Computed values

Q: What does GW (G0W0@r2SCAN) give for TiV2O4 (Fd-3m, cubic)?
A: The calculated direct band gap is 1.44 eV, the calculated band gap with SOC is 1.38 eV, the quasiparticle weight at the valence band maximum is 0.63 and the Z factor at the conduction band edge is 0.64.

Q: What does HSE06 give for C6H6S5 (P21/c, monoclinic)?
A: The calculated direct band gap is 2.91 eV and the calculated band gap with SOC is 2.83 eV.

Task: estimate the HSE06 result for AuCrF6 (R-3, rhombohedral).
Answer: calculated direct band gap 2.36 eV and calculated band gap with SOC 2.35 eV

Task: estimate the HSE06 result for CuMnGaSe3 (Cm, monoclinic).
Answer: calculated direct band gap 1.43 eV

Q: What does HSE06 give for C4H14CdCl2N2O5S (P21, monoclinic)?
A: The calculated direct band gap is 5.93 eV and the calculated band gap with SOC is 5.93 eV.

Task: estimate the r2SCAN+rVV10 result for Ba2Al2S5 (C2/c, monoclinic).
Answer: calculated direct band gap 3.78 eV

Q: What does HSE06 give for KH2Br (Pmmn, orthorhombic)?
A: The calculated direct band gap is 6.14 eV, the calculated band gap with SOC is 5.99 eV and the calculated smallest direct gap including spin–orbit coupling (SOC) is 5.99 eV.

Task: estimate the HSE06 result for Cs2NiCrSe4 (C2/c, monoclinic).
Answer: calculated direct band gap 1.46 eV

Task: estimate the HSE06 result for CrNbO4 (I-4m2).
Answer: calculated direct band gap 2.22 eV
As measured, CrNbO4 (alloy, P42/mnm) has a band gap of 2.39 eV (UV-vis diffuse reflectance).

Task: estimate the r2SCAN+rVV10 result for WNBr3 (P-1, triclinic).
Answer: calculated direct band gap 1.59 eV and calculated band gap with SOC 1.48 eV

Task: estimate the HSE06 result for Na2FeU2(C2O4)6·4H2O (P-1, triclinic).
Answer: calculated direct band gap 2.74 eV

Q: What does HSE06 give for BGGSe (P1, triclinic)?
A: The calculated direct band gap is 2.88 eV and the calculated band gap with SOC is 2.70 eV.
In experiments on BaGa2GeSe6 (R3), the band gap is 2.81 eV. In experiments on BaGa2GeSe6 (trigonal, R3), the band gap is 2.22 eV.

Q: What does HSE06 give for Fr2RbCrF6 (Fm-3m, cubic)?
A: The calculated direct band gap is 5.95 eV and the calculated band gap with SOC is 5.91 eV.

Task: estimate the HSE06 result for NaBaCuF6 (P312).
Answer: calculated direct band gap 4.27 eV

Q: What does HSE06 give for CdGaPS (R3m)?
A: The calculated direct band gap is 2.13 eV and the calculated band gap with SOC is 2.11 eV.

Q: What does HSE06 give for LiY2IrO6 (P21/c, monoclinic)?
A: The calculated direct band gap is 1.55 eV.

Q: What does HSE06 give for Ga3Sn(BO3)4 (R32, rhombohedral)?
A: The calculated direct band gap is 1.34 eV and the calculated band gap with SOC is 0.87 eV.

Task: estimate the HSE06 result for BaYb2Mo4O16 (C2/c, monoclinic).
Answer: calculated direct band gap 4.17 eV

Q: What does HSE06 give for LaBiOTe2 (P4/nmm)?
A: The calculated direct band gap is 0.93 eV, the calculated band gap with SOC is 0.35 eV and the calculated smallest direct gap including spin–orbit coupling (SOC) is 0.35 eV.

Q: What does HSE06 give for K2Tc3Se6 (C2/c, monoclinic)?
A: The calculated direct band gap is 1.61 eV and the calculated band gap with SOC is 1.58 eV.

Task: estimate the HSE06 result for Cs2H2Te (C2/c, monoclinic).
Answer: calculated direct band gap 3.75 eV, calculated band gap with SOC 3.37 eV and calculated smallest direct gap including spin–orbit coupling (SOC) 3.59 eV

Task: estimate the HSE06 result for BaCuSi2As3 (Pnma, orthorhombic).
Answer: calculated direct band gap 1.40 eV and calculated band gap with SOC 1.13 eV

Q: What does GW (G0W0@r2SCAN) give for Bi12GeO20 (I23, cubic)?
A: The calculated direct band gap is 4.17 eV, the quasiparticle weight at the valence band maximum is 0.76, the Z factor at the conduction band edge is 0.82, the calculated band gap with SOC is 3.49 eV and the calculated smallest direct gap including spin–orbit coupling (SOC) is 3.76 eV.
As measured, it has a band gap of 3.2 eV.

Task: estimate the HSE06 result for K2B12F12·4H2O (P-1, triclinic).
Answer: calculated direct band gap 4.05 eV and calculated band gap with SOC 4.05 eV